First-principles data

Hf3Zr5C4S2O2 [Pm] was studied in DFT (r2SCAN), where its average DOS within approximately ±0.4 eV of the Fermi level equals 0.266 states/eV per atom.

TaRu [P4/mmm] (uniaxially strained by +0.75% along [001]) was studied in DFT (r2SCAN), where its cell length a equals 3.040 Å, its length of lattice vector c equals 3.422 Å, its theoretical density equals 14.80 g/cm3, its mean distance to the closest neighbouring atom equals 2.748 Å, its minimum first-shell distance around Ta equals 2.748 Å and its first-shell Ta bond distance (max.) equals 3.422 Å. In experiments on unstrained TaRu (L1_0, P4/mmm), the density is 14.83 g/cm³. In experiments on unstrained TaRu (P4/mmm), a = 3.02, c = 3.37 Å (diffraction).

Within DFT (r2SCAN), LaAlS3 [Pm-3m] is found to have a calculated bandgap energy of 0.3 eV.

La2CoIn8 [P4/mmm] was studied in DFT (PBEsol), where its average DOS within approximately ±0.4 eV of the Fermi level equals 0.477 states/eV per atom, its isotropic shear modulus μ (Hill approximation) equals 38.28 GPa, its Hill Young's modulus E_H equals 96.41 GPa, its C11 equals 118.4 GPa, its C12 equals 41.50 GPa and its C13 equals 40.97 GPa.

Within DFT (r2SCAN), BaCaSbBr [R-3m] is found to have a formation energy from the elements of -1.8 eV per atom.

HfTa2Fe3 [P4/mmm] was studied in DFT (LDA), where its C13 equals 176.5 GPa, its C33 equals 339.8 GPa, its C44 equals 65.07 GPa, its highest spin magnetic moment among all atomic sites equals 0.803 Bohr magnetons, its magnetocrystalline anisotropy energy E_MCA (positive favors an easy axis) equals 0.033 meV per atom and its magnetocrystalline anisotropy energy density (positive for an easy axis) equals 0.387 MJ/m³.

Nb11Ru [Immm] (uniaxially strained by +1.5% along [010]) was studied in DFT (PBEsol), where its calculated bandgap energy equals 0.0 eV.

CdZn3O4 [P-4m2] (-2.25% biaxial strain in the (001) plane) was studied in DFT (r2SCAN), where its calculated bandgap energy equals 0.6 eV. As measured, CdZn3O4 (alloy, P63mc) has a band gap of 2.46 eV (film, near-band-edge luminescence).

PdNi2AsTe [P21/m] was studied in hybrid DFT (HSE06), where its calculated bandgap energy equals 0.0 eV.

Within AM05, HfTaW2Si4 [Pmmm] (remark: doubtful: it includes the strain energy of another functional's geometry) is found to have a formation energy from the elements of -0.2 eV per atom.

In2Ga3As3Sb2 [R3m] (fixed In2Ga3P3Sb2 cell) was studied in hybrid DFT (HSE06), where its calculated bandgap energy equals 0.0 eV.

WIn2OF5 [I4mm] was studied in DFT (r2SCAN), where its theoretical density equals 5.234 g/cm3, its mean distance to the closest neighbouring atom equals 2.110 Å, its cell length a equals 5.964 Å, its length of lattice vector c equals 9.356 Å and its average distance from the In site to its 12 nearest neighbors equals 3.127 Å.